DFT results

| Compound | Symmetry | System | Method | Remark | Result | measured |
|---|---|---|---|---|---|---|
| Ti2NbTa2C5 | R3m | +1% (10-10) biaxial strain, out-of-plane dimension fixed | GGA-PBE | - | density of states N(E) averaged over approximately EF ± 0.2 eV 0.316 states/eV per atom; strain-induced change in total energy 4.531 meV per atom; mean biaxial stress (tension positive) 6.704 GPa | - |
| Ni4GeSi3 | Pm | (001) plane strained biaxially by -3% | PW91 | - | density of states N(E) averaged over approximately EF ± 0.2 eV 0.308 states/eV per atom | - |
| TiPtNi2Si4 | Pm | 5 GPa | LDA | doubtful: the average over energy may be far from the value at the Fermi level itself, and can even change the other way | density of states N(E) averaged over approximately EF ± 0.2 eV 0.553 states/eV per atom | - |
| Nb2AlC | P63/mmc | at the lattice parameters of Zr2AlC | GGA-PBEsol | - | density of states N(E) averaged over approximately EF ± 0.2 eV 0.482 states/eV per atom | - |
| CrSbS3 | P3m1 | - | LDA | - | density of states N(E) averaged over approximately EF ± 0.2 eV 0.465 states/eV per atom; spin polarization around the Fermi energy 77.39 %; highest spin magnetic moment among all atomic sites 2.632 Bohr magnetons | CrSbS3 (Pnma): ordered moment 2.37 μB (for Cr, neutron powder diffraction) |
| CsCl-type RuZr | - | - | GGA-PBE | - | density of states N(E) averaged over approximately EF ± 0.2 eV 0.298 states/eV per atom; avg. Fermi velocity vF 6.364 10⁵ m/s | - |
| GaSbSTe2 | - | 2D form | LDA | - | density of states N(E) averaged over approximately EF ± 0.2 eV 0.341 states/eV per atom | - |
| PdPt3Si4 | Amm2 | +2% strain applied along the [010] axis | GGA-PBEsol | - | density of states N(E) averaged over approximately EF ± 0.2 eV 0.139 states/eV per atom; strain-induced change in total energy 2.061 meV per atom; uniaxial stress σ (positive in tension) 2.176 GPa | - |
| Hf2InC MAX phase | P63/mmc | - | r²SCAN+SOC | - | density of states N(E) averaged over approximately EF ± 0.2 eV 0.233 states/eV per atom | - |
| BaGeSi | R3m | - | PBE+D3 | - | density of states N(E) averaged over approximately EF ± 0.2 eV 0.297 states/eV per atom; avg. Fermi velocity vF 3.784 10⁵ m/s | - |
| FeNi | Pm-3m | - | GGA-PBE | - | density of states N(E) averaged over approximately EF ± 0.2 eV 1.599 states/eV per atom; avg. Fermi velocity vF 2.667 10⁵ m/s; spin polarization around the Fermi energy -78.51 %; highest spin magnetic moment among all atomic sites 2.806 Bohr magnetons | Fe0.5Ni0.5 (alloy, Fm-3m): ordered moment 2.6 μB (for Fe, neutron diffraction and magnetometry) |
| TiHfC2 | P4/mmm | - | GGA-PBE | - | density of states N(E) averaged over approximately EF ± 0.2 eV 0.146 states/eV per atom; arithmetic mean of the Voigt and Reuss shear moduli 177.1 GPa; E_VRH 426.1 GPa; elastic stiffness constant C11 469.5 GPa; elastic stiffness constant C12 140.2 GPa; elastic stiffness constant C13 106.0 GPa | - |
| rutile-type TaO2 | - | 6 GPa | PW91 | - | density of states N(E) averaged over approximately EF ± 0.2 eV 0.391 states/eV per atom | - |
| SnS2 | P63/mmc | - | PBE+D3(BJ) | doubtful | density of states N(E) averaged over approximately EF ± 0.2 eV 0.137 states/eV per atom | - |
| La2PtVO6 | P4/mmm | - | GGA-PBE | - | density of states N(E) averaged over approximately EF ± 0.2 eV 0.449 states/eV per atom; spin polarization around the Fermi energy 78.55 %; highest spin magnetic moment among all atomic sites 1.551 Bohr magnetons | - |
| Sr2RuPbO6 | I4/m | - | LDA | - | density of states N(E) averaged over approximately EF ± 0.2 eV 0.334 states/eV per atom; spin polarization around the Fermi energy -81.02 %; highest spin magnetic moment among all atomic sites 1.477 Bohr magnetons | - |
| HfRhGe | P-62m | (0001) plane strained biaxially by +1% | r²SCAN | - | density of states N(E) averaged over approximately EF ± 0.2 eV 0.629 states/eV per atom; mean biaxial stress (tension positive) 2.035 GPa | - |
| Mn2PCl | P3m1 | - | GGA-PBE | not the ground state | density of states N(E) averaged over approximately EF ± 0.2 eV 0.723 states/eV per atom; avg. Fermi velocity vF 1.576 10⁵ m/s; spin polarization around the Fermi energy -61.16 %; highest spin magnetic moment among all atomic sites 3.433 Bohr magnetons | - |
| Ge2SiC | P-4m2 | +2% biaxial strain in the (100) plane, other dimensions held | GFN1-xTB (tight binding) | - | density of states N(E) averaged over approximately EF ± 0.2 eV 0.101 states/eV per atom; strain-induced change in total energy 9.793 meV per atom; mean biaxial stress (tension positive) 4.209 GPa | - |
| ZrTa2Si6 | C222 | - | rSCAN | - | density of states N(E) averaged over approximately EF ± 0.2 eV 0.202 states/eV per atom | - |
| Pt2Ni2SiGe3 | Pm | -0.5% strain applied along the [001] axis | RPBE | - | density of states N(E) averaged over approximately EF ± 0.2 eV 0.356 states/eV per atom | - |
| Pd3Au | Pm-3m | on the lattice of Cu3Au | r²SCAN | doubtful | density of states N(E) averaged over approximately EF ± 0.2 eV 0.957 states/eV per atom | - |
| YGaN2 | P4/mmm | - | LAK | doubtful | density of states N(E) averaged over approximately EF ± 0.2 eV 0.081 states/eV per atom | - |
| La2HgGeO6 | P4/mmm | - | LDA | - | density of states N(E) averaged over approximately EF ± 0.2 eV 0.293 states/eV per atom | - |